Simulation summary

With HSE, we obtain for a (100)-oriented surface of tetragonal AuIn8 in I4/mmm (d_slab = 4.9 Å) (remark: doubtful: it includes the strain energy of another functional's geometry) a surface energy per unit area of 0.5 J/m².
Calculations on monoclinic BaCuO7Si2Sr in P21 with r2SCAN-L (remark: doubtful: it includes the strain energy of another functional's geometry) yield an energy relative to the composition-weighted average of Ba2CuSi2O7 and Sr2CuSi2O7 in their P-421m forms of -0.902 meV atom⁻¹.
With GGA-PBEsol, we obtain for a neutral Y vacancy in YRhPt2 in P4/mmm (32-atom cell, from the pure elements) an E_f of 5.4 eV.
With HSE, we obtain for a (100)-oriented surface of tetragonal AgCu in P4/nmm (d_slab = 4.3 Å) a N(E) within ~0.2 eV of EF of 0.246 states/eV per atom.
With GAM, we obtain for a 2D form of In8S2Se3Te3 a computed energy band gap of 1.5 eV.
With r²SCAN, we obtain for a Ga atom occupying a Ni lattice site (site 4 of 4) in rhombohedral CoFe3Ni4 in R3m (6.25% Ga substitution) a N(E) within ~0.4 eV of EF of 0.858 states/eV per atom, a spin polarization ratio near the Fermi energy of -66.24 %, a total magnetization of the cell of 50.78 μ_B and a highest spin magnetic moment among all atomic sites of 2.936 μ_B.
Calculations on Zr2HfTaC2N2 in C2/m with r²SCAN yield a volume of 12 A^3/atom.
Calculations on a (101)-oriented surface of tetragonal AlIn4Ti5 in P4/mmm (d_slab = 11.6 Å) with DFT-LDA yield a work function of 3.9 eV.
With r²SCAN, we obtain for rhombohedral Al6Ga3Zn2 in R-3m a N(E) within ~0.4 eV of EF of 0.339 states/eV per atom.
With r²SCAN, we obtain for cubic Cr3Ru4V in Im-3m a heat of formation of 0.0 eV/atom.
Calculations on Cs2RbI3Br6 in C2/m with r²SCAN yield a density of 4.201 g/cc, a mean nearest-neighbour distance of 2.976 Å, a cell parameter a of 17.71 Å, a length of lattice vector b of 6.534 Å, a c of 8.682 Å and a lattice parameter β (conventional cell) of 107.6 deg.
Calculations on tetragonal BiHfMg in P4/nmm with PET-OMat-S (machine-learned potential) yield a lowest ω_opt(Γ) (< 0 if imaginary) of 50.95 cm^-1.
Calculations on a neutral B interstitial in Ba2Pt3ZnSi4 in P-4m2 (30-atom cell, from the pure elements) with PET-OMAD-S (machine-learned potential) yield an E_f of 1.0 eV.
With DFT-LDA, we obtain for a Lu atom occupying a Mg lattice site in pyrite-type MgO2 (1/16 substitution) a total magnetization of the cell of 1 μ_B and a highest spin magnetic moment among all atomic sites of 0.056 μ_B.
With GGA-PBEsol, we obtain for a (110)-oriented surface of orthorhombic CdTe in Pnma (d_slab = 7.9 Å) an E_vac − E_CBM of 3.8 eV. In experiments on CdTe (F-43m), the electron affinity is 4.28 eV (p-type).
With r2SCAN+rVV10, we obtain for a (100)-oriented surface of tetragonal Cr4Mo in I4/m (d_slab = 12.9 Å) a surface energy per unit area of 3.8 J/m².
With GGA-PBEsol, we obtain for a (10-10)-oriented surface of trigonal HNi2 in P-3m1 (d_slab = 10.9 Å) a net magnetic moment μ of 0.2 μ_B/atom.
With r²SCAN, we obtain for a (100)-oriented surface of orthorhombic CaPb4S5 in Immm (d_slab = 8.3 Å) an ionization potential (IP) of 4.6 eV.
Calculations on a sheet of Nb2Sn3S6Se4 in Cm (1 layer) with HISS yield an ionization potential (IP) of 5.9 eV.
With HSE, we obtain for a neutral N vacancy (next to 2 Hf and 3 Zr) in monoclinic Hf4N8Zr3 in C2/m (30-atom simulation cell, with respect to the elemental phases) (remark: doubtful: it includes the strain energy of another functional's geometry) an E_f of 3.5 eV.
With PET-OMat-S (machine-learned potential), we obtain for Fe2IrAl3 in P4/mmm a volume of 12 A^3/atom.
With HSE, we obtain for a Nb atom occupying a Zr lattice site in cubic Ba2O6TiZr in Fm-3m (1/4 substitution) a computed maximum gap around the Fermi energy of 3.488 eV and a computed occupied-unoccupied gap of 0.000 eV. In experiments on undoped Ba2O6TiZr (alloy, Pm-3m), the band gap is 3.3 eV (diffuse reflectance).
Calculations on Zr3TiSe12 in Cm with MACE-MPA-0 (machine-learned potential) (remark: doubtful: it includes the strain energy of another functional's geometry) yield a heat of formation of -1.0 eV/atom.
With PET-OMAD-S (machine-learned potential), we obtain for Ta substituting for Zr in Zr2N2Te in P-3m1 (1 in 12) an energy of substitution of 1.7 eV.